* ZnMn2O4 (No. 141): r²SCAN+rVV10 unit-cell parameter a 5.687 Å, lattice constant c 9.210 Å; vs observed: a = 8.092 Å (tetragonally distorted spinel, 298 K, face-centred pseudo-cubic cell)
* Zn3P2S8 (No. 118): BEEF-vdW unit-cell parameter a 7.941 Å, lattice constant c 9.240 Å; vs observed: a = 7.823, c = 9.053 Å (diffraction)
* spinel-type K2Hg(CN)4: LDA unit-cell parameter a 12.434 Å; vs observed: a = 12.786 Å (cubic)
* perovskite BaZrS3: r²SCAN-L unit-cell parameter a 7.126 Å, b 10.004 Å, lattice constant c 7.011 Å; vs observed: a = 7.064, b = 9.984, c = 7.022 Å (powder X-ray diffraction, on the paper's own axes)
* Cs2CrO4 (No. 62): MS2 unit-cell parameter a 8.469 Å, b 6.296 Å, lattice constant c 11.240 Å; vs observed: a = 8.363, b = 6.226, c = 11.135 Å (diffraction, on the paper's own axes)
* ceria (CeO2): rVV10 unit-cell parameter a 5.504 Å; vs observed: a = 5.411 Å (fluorite, powder, after six TPR/OSC redox cycles, XRD)
* C14 HfMn2: r²SCANh unit-cell parameter a 5.285 Å, lattice constant c 8.490 Å; vs observed: a = 4.995, c = 8.213 Å (MgZn2 type, X-ray powder diffraction)
* CrS (C2/c): r²SCANh unit-cell parameter a 3.898 Å, b 5.901 Å, lattice constant c 6.150 Å, lattice parameter β 103.06 °
* skutterudite PrRu4P12: vdW-DF2 unit-cell parameter a 8.348 Å; vs observed: a = 8.042 Å (filled skutterudite)
* hexagonal CrSi2: r²SCANh unit-cell parameter a 4.347 Å, lattice constant c 6.288 Å; vs observed: a = 4.428, c = 6.369 Å (hexagonal CrSi2 type, 300 K)
* LaOs4Sb12 (Im-3): r²SCAN+D4 unit-cell parameter a 9.335 Å; vs observed: a = 9.303 Å (X-ray diffraction)
* Na3VB6O13 (No. 19): rev-vdW-DF2 unit-cell parameter a 7.674 Å, b 10.236 Å, lattice constant c 12.499 Å; vs observed: a = 7.736, b = 10.188, c = 12.57 Å (273 K, diffraction, on the paper's own axes)